The point defect Cd_Sn in Pd₉Ag₂Sn [No. 123] (1 in 4) was studied in PET-OMAD-S (machine-learned potential), where its ΔE_sub equals 1.16 eV.
Ag substituting for Pd (site 1 of 2) in YPd4Au3 [Pmma] (1 in 16) was studied in DFT (PBEsol), where its density of states N(E) averaged over approximately EF ± 0.4 eV equals 0.339 states/eV per atom.
A 2D slab of VCdI₄ [No. 12] (2 layers) was studied in r²SCAN+D3(BJ), where its highest spin magnetic moment among all atomic sites equals 2.788 Bohr magnetons.
Within hybrid DFT (HSE06), the point defect Y_Bi in paraguanajuatite (bismuth selenide) (1 in 14) is found to have a theoretical width of the largest electronic gap close to EF of 1.159 eV and a theoretical HOMO-LUMO energy gap ΔEHL of 1.159 eV. Measurements on undoped Bi2Se3 (rhombohedral tetradymite, R-3m) find a band gap of 0.22 eV (10 K, luminescence).
Within hybrid DFT (HSE06), a (110) slab of Nb₄N₅ [No. 87] (4.8 Å film) (remark: doubtful) is found to have a work function of 3.45 eV.
The point defect Bᵢ× in ZrCu₃ [No. 12] (36-atom cell, Cu-rich) was studied in SevenNet-0 (machine-learned potential), where its ΔEf equals 0.18 eV.
A (110) slab of Ti₂WAl [No. 123] (11.4 Å film) was studied in rMS-RPBEl, where its theoretical Eg equals 0.00 eV.
Within hybrid DFT (HSE06), the point defect V_Cu× (next to 4 Ag, 2 Al and 6 Cu) in Ag₆Cu₅Al [No. 38] (36-atom cell) is found to have a density of states N(E) averaged over approximately EF ± 0.4 eV of 0.256 states/eV per atom.